With DFT-r2SCAN, we obtain for Zr2In in P63/mmc, no. 194 (remark: without LO-TO splitting) a highest zone-center phonon frequency of 208 cm-1.
With v2-sregTM, we obtain for SrTeO4 in P2/c a theoretical smallest direct gap of 2.123 eV.
With DFT-r2SCAN, we obtain for Lu3YO in Pm-3m (at 0.5 GPa) a density of states within about 0.2 eV of the Fermi level of 1.262 states/eV per atom.
With DFT-r2SCAN, we obtain for LaYAg2 in P4/mmm, no. 123 a resistivity times mean free path, ρλ (in the basal plane) of 11.74 10⁻¹⁶ Ω m² and a resistivity times mean free path, ρλ (along c) of 16.59 10⁻¹⁶ Ω m².
With PET-MAD-S 1.6 (machine-learned potential), we obtain for CaInGeH in P3m1, no. 156 a volume of 20.3 Å³/atom.
Calculations on RbNaSe in P4/nmm, no. 129 with TASK yield a hole mass (harmonic mean over directions) of 1.516 m_e.
Calculations on Na2RbRhCl6 in R3 with DFT-PBEsol yield a volume of 26.8 Å³/atom.
Calculations on Sr2SnO4 in Cmce (-3% biaxial strain in the (100) plane) with mBEEF yield a volume of 14.6 Å³/atom.
Calculations on theta-aluminum(III) oxide (uniaxial strain ε = -1.5% along [010]) with rigid-ion Morse (force field) yield a volume of 8.9 Å³/atom. In experiments on unstrained Al2O3 (C2/m), the volume is 9.37 Å³/atom (diffraction).
With PET-MAD-S 1.6 (machine-learned potential), we obtain for copper germanium selenide (Cu2GeSe3) in Cmc21, no. 36 a volume of 21.6 Å³/atom. When Cu2GeSe3 (Cc) is measured, the volume is 21.48 Å³/atom (293 K, diffraction).
With DFT-PBEsol, we obtain for TaNbAsN in Pmm2, no. 25 a volume of 13.9 Å³/atom.
With DFT-r2SCAN, we obtain for Ti4NbCo5 in P4/mmm, no. 123 (external pressure of 1.5 GPa) a volume of 13.5 Å³/atom.
With HSE06+D3(BJ), we obtain for titanium(IV) telluride (TiTe2) in P63mc, no. 186 (+4.5% equibiaxial strain in (0001), other strain components zero) a theoretical band gap of 0.00 eV. In the lab, unstrained TiTe2 (P-3m1) shows a band gap of 0 eV (metallic, no gap).
Calculations on Y6WO12 in R-3, no. 148 with DFT-PBEsol (remark: without LO-TO splitting) yield a highest zone-center phonon frequency of 782 cm-1.
Calculations on AlNO4 in I-4, no. 82 with DFT-PBEsol yield an elastic constant C33 of 65.38 GPa, an elastic constant C44 of 32.95 GPa, a Poisson's ratio (Hill average) of 0.274, a longitudinal speed of sound in a polycrystal of 5.724 km/s, a transverse speed of sound in a polycrystal of 3.192 km/s and an elastic Debye temperature of 477.0 K.
With DFT-PBEsol, we obtain for Mg2La2Pd in I4/mmm, no. 139 (ε_biax = +3% in the (001) plane) (remark: without LO-TO splitting) a highest zone-center phonon frequency of 203 cm-1.
Calculations on Al2LaCu in F-43m, no. 216 with DFT (LDA) yield a volume of 18.9 Å³/atom.
Calculations on Ga2Te2Se in Cm with r²SCAN+D3(BJ) yield a mean distance from Se to its 3 nearest neighbours of 2.536 Å and a mean distance from Te to its 3 nearest neighbours of 2.695 Å.
Calculations on V3NbN4 in I4/mmm, no. 139 with DFT-r2SCAN yield a density of 6.789 g/cm³, a mean distance to the nearest neighbour of 2.069 Å, a lattice constant a of 4.203 Å, a lattice constant c of 8.356 Å and a mean distance from the V site to its 6 nearest neighbours of 2.091 Å.
With DFT-r2SCAN, we obtain for stannite-type copper zinc tin selenide (uniaxial strain ε = -0.8% along [110]) an energy relative to the unstrained cell of 0.338 meV/atom and a uniaxial stress, positive in tension of -0.595 GPa.
With r²SCAN+D3(BJ), we obtain for ZrTi2Se6 in P-3m1, no. 164 (uniaxial strain ε = -3.6% along [1-100]) a density of states within about 0.2 eV of the Fermi level of 0.186 states/eV per atom, an energy relative to the unstrained cell of 10.10 meV/atom and a uniaxial stress, positive in tension of -3.993 GPa.
With BEEF-vdW, we obtain for AgTaCl6 in R-3 (+0.75% biaxial strain in the (0001) plane) (remark: without LO-TO splitting) a highest zone-center phonon frequency of 356 cm-1.
With DFT-r2SCAN, we obtain for Ba2SrPbPt2O6 in Cm a density of 8.781 g/cm³, a mean distance to the nearest neighbour of 2.208 Å, a lattice constant a of 13.69 Å, a lattice constant b of 4.009 Å, a lattice constant c of 7.570 Å and a β of the conventional cell of 106.1 °.
Calculations on Ca2CdO3 in P-3m1, no. 164 with DFT-PBEsol yield a theoretical band gap of 2.41 eV.